First-principles data

## Mn2FeCo (Pmmm)
SevenNet-l3i5 (machine-learned potential) results
remark: doubtful: it relaxed to a cell whose proportions differ from the given one's by over 8%
formation enthalpy: 0.05 eV atom⁻¹

## tetragonal SnPtMn (P4_2/mmc)
MACE-MPA-0 (machine-learned potential) results
remark: without LO-TO splitting
maximum zone-center phonon frequency (no LO-TO splitting): 184 cm-1

## monoclinic ordered In0.25Ga0.75N (Pm)
GGA-PBE results
computed E_g: 0.84 eV
experiment: In0.25Ga0.75N (alloy, P63mc): band gap 2.55 eV (film, 105 nm, 295 K, optical transmission)

## tetragonal ordered SrHf0.5Zr0.5O3 (P4/mmm)
GGA-PBEsol results
formation enthalpy: -3.42 eV atom⁻¹

## orthorhombic ordered Hf0.75Zr0.25N (Cmmm), at 6 GPa
DFT-LDA results
average DOS within approximately ±0.2 eV of the Fermi level: 0.318 states/eV per atom

## ordered Sb2S1.5Se0.5Te, two-dimensional (2D) nanosheet, +1.2% uniaxial strain in its plane, at right angles to a shortest lattice vector
HSE06@PBE results
remark: doubtful
E_vac − E_CBM: 4.32 eV

## orthorhombic ordered Ga0.25Al0.75P0.25Sb0.25As0.5 (Amm2)
GFN1-xTB (tight binding) results
atomic volume: 23.0 A^3/atom

## monoclinic SiTe3O (Cm)
GGA-PBE results
average DOS within approximately ±0.2 eV of the Fermi level: 0.315 states/eV per atom

## tetragonal Y2LuO4Cl (P4/mmm), at 3 GPa
GGA-PBE results
ΔV/V: -4.668 %

## tetragonal AlGa2P3 (I-4m2)
GGA-PBEsol results
computed direct gap E_g,dir: 1.684 eV

## tetragonal NiLiCaP2 (I-4m2)
MACE-MPA-0 (machine-learned potential) results
lowest zone-centre optic mode frequency (negative when imaginary): 128.8 cm-1

## Ti9Nb (P-6m2), at 20 GPa
r²SCAN results
average DOS within approximately ±0.2 eV of the Fermi level: 0.962 states/eV per atom